Simulation summary

| crystal | symmetry | system | theory | remark | result | experiment |
|---|---|---|---|---|---|---|
| monoclinic Cu2C3Se2 | P2_1/m | (001) surface | r2SCAN | - | surface energy per unit area 0.0 J/m^2 | - |
| Y6Zr3N8F2 | P-1 | - | r²SCAN+rVV10 | - | atomic volume 14 Å³/atom | - |
| orthorhombic Pt2B | Pnnm | - | r2SCAN | - | heat of formation -0.3 eV per atom | - |
| rhombohedral AgIrS2 | R-3m | - | HSE06 | - | magnetic moment 0.0 μB per atom | - |
| Ga5IrSi3O15 | P-1 | (001) surface | r2SCAN | - | surface energy per unit area 0.8 J/m^2 | - |
| rhombohedral Ge5O(AsO4)6 | R-3 | - | r²SCAN+rVV10 | - | atomic volume 14 Å³/atom | - |
| cubic MgMnSc4Se8 | F-43m | - | r2SCAN | - | volumetric mass density 4.27 g/cm³; energy relative to the most stable decomposition products 0 meV per atom; energy of cohesion 4.70 eV per atom | - |
| rhombohedral GaS (gallium monosulfide) | R3m | - | rev-vdW-DF2 | - | heat of formation -0.7 eV per atom | GaS (P63/mmc): formation enthalpy -46.4 kcal/mol, or -1.01 eV/atom (298 K, combustion calorimetry) |
| orthorhombic CaAl | Cmcm | - | r2SCAN | - | magnetic moment 0.0 μB per atom | - |
| TlSn2Sb | I-42d | - | r2SCAN | - | heat of formation 0.1 eV per atom | - |
| orthorhombic KAgCO3 (silver potassium carbonate) | Ibca | - | r2SCAN | - | bulk elastic modulus 39 GPa | - |
| monoclinic SrAg7FeV7F48 | Cm | - | r²SCANh | - | atomic volume 15 Å³/atom | - |
| rhombohedral LaB2C | R-3m | (11-23) surface | r2SCAN | - | surface energy per unit area 1.2 J/m^2 | - |
| monoclinic Fe4Pd5B | Cm | - | r2SCAN | - | heat of formation 0.0 eV per atom | - |
| trigonal Na2Pt2In | P-3m1 | - | r²SCAN+rVV10 | - | magnetic moment 0.0 μB per atom | - |
| orthorhombic Cu2GeS3 (copper germanium sulphide) | Cmc2_1 | - | HSE06 | - | magnetic moment 0.0 μB per atom | - |
| monoclinic MgP2O6 (magnesium metaphosphate) | C2/c | - | r2SCAN | - | calculated E_gap 6.5 eV | - |
| PdBi | Cmc21 | (221) surface | r2SCAN | - | surface energy per unit area 0.6 J/m^2 | - |
| cubic Ti7TaC8 | Fm-3m | - | r2SCAN | - | shear modulus G 208 GPa; E 498 GPa | - |
| ScHf3Co2 | Fd-3m | - | BEEF-vdW | - | atomic volume 18 Å³/atom | - |
| orthorhombic SbClF2 | Ama2 | - | r2SCAN | - | magnetic moment 0.0 μB per atom | - |
| NbPt12Ga3 | P4/mmm | - | r2SCAN | - | calculated E_gap 0.0 eV | - |
| Sr2MnGe3(PO4)6 | P1 | - | r²SCANh | - | calculated E_gap 5.5 eV | - |
| monoclinic KGd(CO3)2 | C2/c | - | PBEsol ΔSCF, scaled to measurement | - | position of the lowest-energy 4f-5d absorption band of trivalent cerium 3.44 eV; emission energy E_em of the 5d → 4f transition of Ce³⁺ 3.15 eV | - |
| hexagonal Co4OsPt3 | P-6m2 | - | r2SCAN | - | shear modulus G 121 GPa; E 314 GPa | - |
| PbIr2O6 | P-31m | - | r2SCAN | - | shear modulus G 44 GPa; E 114 GPa | - |
| triclinic Na3LiMo6Se8 | P-1 | - | r2SCAN | - | volumetric mass density 5.85 g/cm³; energy relative to the most stable decomposition products -7 meV per atom; energy of cohesion 4.14 eV per atom | - |
| tetragonal TlIn3P4S16 | P-4 | (110) surface | HSE06, as a correction to r²SCAN+rVV10 | about 0.3 eV less on a face of like energy | IP (HSE06, most stable facet) 7.18 eV; electron affinity χ calculated with HSE06 4.63 eV | - |
| ThPd3 | R-3m | - | r2SCAN | - | volumetric mass density 12.36 g/cm³; energy relative to the most stable decomposition products -99 meV per atom; energy of cohesion 5.51 eV per atom; N(E_F) 0.22 per eV per atom | - |
| monoclinic NaCa3AlAs2Se2 | P2_1/c | neutral selenium vacancy | r²SCAN+rVV10 | - | change in total cell magnetization due to one vacancy 0.00 Bohr magnetons | - |
| rhombohedral La3IrO6 | R-3 | - | the study of doping limits (r²SCAN, against HSE06's band edges) | - | p-type doping limit above the VBM -0.83 eV; n-type Fermi-level pinning position below the conduction band edge 2.68 eV | - |
| orthorhombic SbO(AsO4) | P2_12_12_1 | - | r²SCAN+rVV10 | - | shear modulus G 46 GPa; E 112 GPa | - |